In4Ga3P3As4 (R3m, rhombohedral) (uniaxial strain ε = +3% along [0001]) was studied in DFT (PBEsol) (remark: without LO-TO splitting), where its maximum zone-center phonon frequency (no LO-TO splitting) equals 338 cm^-1.
LaCN2F (P21/m) was studied in r2SCAN meta-GGA, where its low-frequency dielectric constant equals 13.3.
Within SevenNet-l3i5 (machine-learned potential), TiNiCuAl (P-6m2, hexagonal) is found to have a bulk modulus of 133 GPa.
Within DFT (PBEsol), CrB-type calcium monosilicide is found to have a transverse sound velocity vt of the polycrystalline aggregate of 4.087 km/s and a Debye temperature ΘD from the average sound velocity of 472.3 K.
Ti6AuAs2 (P-62m) was studied in r2SCAN meta-GGA, where its mean density of states in a window of roughly ±0.2 eV centred on EF equals 0.646 states/eV per atom.
Mn3FeAg2Al6 (I4mm, tetragonal) was studied in PET-OMat-S (machine-learned potential), where its average volume per atom equals 14.1 Å3/atom.
Within PET-MAD-S 1.6+D3(BJ) (machine-learned potential), CsK2Br3 (P-3m1) (remark: without LO-TO splitting) is found to have a maximum zone-center phonon frequency (no LO-TO splitting) of 146 cm^-1.
Within r2SCAN meta-GGA, K2MnCl4Br2 (I4/mmm, tetragonal) (+2.4% (001) biaxial strain, out-of-plane dimension fixed) is found to have a lowest optical-branch frequency at the BZ center (negative for an imaginary mode) of -26.47 cm^-1.
Within AM05, Hf2Ag (I4/mmm) is found to have a ΔHf of -0.13 eV/atom.
Ga2AlNP2 (I-4m2, tetragonal) (-2.4% biaxial strain parallel to (001)) was studied in DFT (PBEsol), where its average volume per atom equals 16.5 Å3/atom.
Ti3Mo2 (R-3m, rhombohedral) (-1% biaxial strain parallel to (0001)) was studied in HISS, where its mean density of states in a window of roughly ±0.2 eV centred on EF equals 0.567 states/eV per atom, its strain energy equals 3.780 meV atom⁻¹ and its mean in-plane stress (negative in compression) equals -4.058 GPa.
Within r2SCAN meta-GGA, cubic Laves phase NbCo2 (uniaxial strain ε = +3% along [111]) is found to have an average volume per atom of 12.6 Å3/atom. Experimentally, unstrained NbCo2 (Fd-3m) has a volume of 12.95 Å³/atom (diffraction).
BaAg2Si2 (I4/mmm, tetragonal) (+2% biaxial strain parallel to (110)) was studied in DFT-LDA, where its lowest optical-branch frequency at the BZ center (negative for an imaginary mode) equals 66.81 cm^-1.
CsRbTlInO4 (P2/m) was studied in LDA (VWN), where its computed minimum vertical band gap equals 1.361 eV.
Pt3Pd (I4/mmm) (+3% biaxial strain in the (001) plane) was studied in HSE06 hybrid DFT, where its average volume per atom equals 15.1 Å3/atom.
In2AlN3 (P3m1, trigonal) (-2% biaxial strain parallel to (0001)) was studied in r2SCAN meta-GGA, where its lowest optical-branch frequency at the BZ center (negative for an imaginary mode) equals 68.82 cm^-1, its average lattice thermal conductivity at 300 K equals 65.56 W/(m K), its lattice thermal conductivity perpendicular to the c axis at 300 K equals 74.98 W/(m K), its κL,c(300 K) equals 46.71 W/(m K) and its isotopically pure lattice thermal conductivity κ_pure at 300 K, averaged over x, y and z equals 66.05 W/(m K).
LaCoSi (I4_1md, tetragonal) was studied in PBEsol+DMFT, where its largest paramagnetic-state d-shell local moment at long times equals 0.262 Bohr magnetons, its largest instantaneous d-shell magnetic moment equals 1.460 Bohr magnetons and its quasiparticle mass renormalization equals 1.361.
Within r2SCAN meta-GGA, Sc3CoAl3Ge2 (P-62m, hexagonal) (+1.5% (10-10) biaxial strain, out-of-plane dimension fixed) is found to have a lowest optical-branch frequency at the BZ center (negative for an imaginary mode) of 166.9 cm^-1.
ordered Cs0.5K0.5Se0.5S0.5 (P3m1, trigonal) was studied in DFT (PBEsol) (remark: without LO-TO splitting), where its maximum zone-center phonon frequency (no LO-TO splitting) equals 365 cm^-1.
Within optB88-vdW, Sn4PbSeTe4 (Cm, monoclinic) (remark: doubtful: it includes the strain energy of another functional's geometry) is found to have a ΔHf of -0.37 eV/atom.
BeZn2STeSe (C2, monoclinic) was studied in PBEsol+D3, where its computed minimum vertical band gap equals 1.539 eV.
Within rVV10, Ti2SnN (R-3m) is found to have a ΔHf of -1.02 eV/atom.
TiMoSi2C4 (P3m1) (at 8 GPa) was studied in HSE06 hybrid DFT, where its average volume per atom equals 11.2 Å3/atom.
SrAl2Te4 (I422, tetragonal) was studied in r2SCAN meta-GGA, where its lattice parameter along the a axis equals 8.406 Å, its c-axis lattice parameter equals 6.716 Å, its theoretical density equals 4.563 g/cm3 and its average nearest-neighbour interatomic distance equals 2.763 Å.
CaAuMnSi2 (I-4m2, tetragonal) was studied in HSE03 (remark: without LO-TO splitting), where its maximum zone-center phonon frequency (no LO-TO splitting) equals 426 cm^-1.
Within r2SCAN meta-GGA, Ba3In2P4 (C2/c) is found to have a ΔHf of -1.02 eV/atom.
In2GaAsP2 (I-4m2) was studied in DFT (PBEsol) (remark: without LO-TO splitting), where its maximum zone-center phonon frequency (no LO-TO splitting) equals 327 cm^-1.
Within PET-OMAD-S (machine-learned potential), Ca2STe (R-3m) (remark: without LO-TO splitting) is found to have a maximum zone-center phonon frequency (no LO-TO splitting) of 243 cm^-1.
RbAlAsH (P3m1, trigonal) was studied in WC, where its ΔHf equals -0.45 eV/atom.
Within MACE-MPA-0 (machine-learned potential), strontium tin oxide (Cmcm, orthorhombic) is found to have an ω_max(Γ) of the simulation cell of 649.0 cm^-1.
Within r2SCAN meta-GGA, Pb2AlTaO6 (Fm-3m, cubic) is found to have a hole effective mass mh* harmonically averaged over directions of 0.463 m_e.
Lu2IClBr4 (P1) (on the lattice of In2IClBr4) was studied in r²SCAN+D3(BJ), where its average nearest-neighbour interatomic distance equals 2.695 Å and its ⟨dNN⟩ (Lu site, 6-fold coordination) equals 2.739 Å.